First-principles data

Experiment gives unstrained ZrS (P-6m2) a = 3.446, c = 3.445 Å (powder). At the r²SCAN level, WC-type ZrS ((10-10) biaxial strain, ε = +2%) shows a c of 3.531 angstrom, a mass density of 5.581 g cm⁻³, a mean distance to the closest neighbouring atom of 2.653 angstrom, a shortest bond length from S to its first coordination sphere of 2.653 angstrom, a distance from sulfur to the furthest atom in its first coordination sphere of 2.675 angstrom and a (10-10) out-of-plane strain of -1.517 %.

At the PBEsol level, GeS2 (P3121) (+1.5% biaxial strain in the (0001) plane, other dimensions held) (remark: without LO-TO splitting) shows a highest-frequency Γ mode without LO–TO splitting of 391 1/cm.

At the SCAN+rVV10 level, Rn (P6_3/mmc) (under an applied pressure of 3 GPa) shows a volume per atom of 47.5 A^3/atom.

According to r²SCAN, GeSi8C (R3m) (at 4 GPa) has a lattice parameter along the a axis of 3.679 angstrom, a c of 45.46 angstrom, a mass density of 2.892 g cm⁻³, a mean distance to the closest neighbouring atom of 2.201 angstrom, a shortest bond length from C to its first coordination sphere of 1.900 angstrom and a distance from carbon to the furthest atom in its first coordination sphere of 1.900 angstrom.

According to PBEsol, Hf2SiN4 (P-3m1) (at the lattice parameters of Hf2CN4) has a density of states N(E) averaged over approximately E_F ± 0.2 eV of 0.126 states/eV per atom.

At the PBEsol level, Pb2Sn2MgTe5 (R3m) shows a Voigt–Reuss–Hill shear modulus of 25.20 GPa, a Young's modulus (Voigt–Reuss–Hill average) of 64.06 GPa, a ν (Hill average) of 0.271, a longitudinal sound speed in the polycrystalline material of 3.379 km s⁻¹ and a transverse elastic wave velocity in the polycrystal of 1.893 km s⁻¹.

According to HSE06, Rb2KAu3Bi2 (R-3m) (under an applied pressure of 2 GPa) has a volume per atom of 31.6 A^3/atom.

At the PBEsol level, Fe2InB2 (Cmmm) (remark: not the ground state) shows a formation energy per atom of -0.18 eV/atom.

At the HSE12s level, Ni2AuPb (P4/mmm) shows a density of states N(E) averaged over approximately E_F ± 0.2 eV of 0.305 states/eV per atom and an average electron speed at the Fermi level of 6.885 10⁵ m/s.

At the r²SCAN level, SrZn2As2 (I4/mmm) shows a volume per atom of 21.8 A^3/atom.

At the HSE06 level, LuAlSn (P-6m2) shows a volume per atom of 22.3 A^3/atom.

According to HLE17, Pb3MgS3Se (R3m) has a computed lowest direct bandgap of 1.518 eV.

According to r²SCAN, ordered Cs2NaAs0.5P0.5 (P-6m2) has a formation energy per atom of -0.41 eV/atom.

At the PBEsol level, ScCuAg (I4mm) shows a B_0 of 110 GPa.

According to r2SCAN+rVV10, GaAl3As3Sb (Cm) has a harmonic mean of the directional hole effective masses of 0.212 mₑ.

According to r²SCAN, ordered Mg0.5Cd0.5Al2O4 (F-43m) (remark: doubtful) has a harmonic mean of the directional hole effective masses of 1.125 mₑ.

According to M06, RbZn4P3 (R-3m) (at the lattice parameters of KZn4P3) has a computed E_gap of 1.68 eV.

At the rigid-ion Morse (force field) level, ZnZrO3 (R3c) shows a wavenumber of the lowest-lying optical phonon at the Brillouin zone centre (negative if imaginary) of 120.4 1/cm.

At the r²SCAN level, LiScC (F-43m) shows a harmonic mean of the directional hole effective masses of 1.020 mₑ.

As measured, ZrO (Fm-3m) has a volume of 12.33 Å³/atom (diffraction). At the OFR2 level, hexagonal ZrO (P-62m) shows a volume per atom of 12.7 A^3/atom.

At the HISS level, SnZn3Se2Te2 (R3m) shows a computed E_gap of 1.34 eV.

According to HSE06+BSE, Al2S3 (P3m1) (on the lattice of Al2Se3) has a lowest direct exciton binding energy of 0.471 eV and an index of refraction at 589 nm (excitons included) of 2.388.

According to PBEsol, BaSnN2 (P4/nmm) (remark: without LO-TO splitting) has a highest-frequency Γ mode without LO–TO splitting of 631 1/cm.

At the rVV10 level, CS2 (R-3c) (under an applied pressure of 8 GPa) shows a volume per atom of 18.0 A^3/atom.